Nb₅Se₄ (I4/m) | TM | calculated band gap: 0.00 eV [measured: band gap = 0 eV (a metal, no gap)]
SrAl₂ZrO₆ (R32) | GW (G0W0 from PBEsol) | calculated smallest direct gap: 5.265 eV
Co₂Fe₂PtNi₃ (I4mm) | r²SCAN | energy of formation: -0.11 eV per atom
ScAl₂BP₄ (Imm2) | N12 | calculated band gap: 0.00 eV
Sc₂SiSe (R3̄m), +3% strain applied along the [112̄0] axis | SevenNet-0 (machine-learned potential) | volume: 20.9 Å³ per atom
CaBi₂TiO₆ (R3), under 4 GPa pressure | SevenNet-l3i5 (machine-learned potential) | volume: 13.9 Å³ per atom
Ti4Mo3 (Cm), at 15 GPa | r²SCAN | density of states within about 0.2 eV of the Fermi level: 1.032 states/eV per atom
HfTaW2O8 (C2/m) | r²SCAN (remark: doubtful: the cells may be in different spin or electronic states, so their differences needn't come from the stated change) | density of states within about 0.4 eV of the Fermi level: 0.545 states/eV per atom
Ni₅GaSi (P4/mmm) | r2SCAN+rVV10 | density of states within about 0.2 eV of the Fermi level: 0.939 states/eV per atom
WRu₂Ni (P4/mmm) | MACE-MPA-0 (machine-learned potential) | volume: 13.5 Å³ per atom
Cd₂HfTiO₆ (R3), +3% strain applied along the [0001] axis | HSE | lattice constant a: 5.342 Å | lattice constant c: 15.42 Å | density: 7.152 g/cm³ | mean distance to the nearest neighbour: 2.018 Å | shortest distance from Hf to its first shell of neighbours: 2.019 Å | longest distance from Hf to its first shell of neighbours: 2.139 Å
Mg2Hg2SSe3 (P3m1), on the lattice of Mg2Cd2SSe3 | GGA-PBEsol | elastic constant C44: 12.08 GPa | Poisson's ratio (Hill average): 0.383 | longitudinal speed of sound in a polycrystal: 3.592 km/s | transverse speed of sound in a polycrystal: 1.564 km/s | elastic Debye temperature: 176.9 K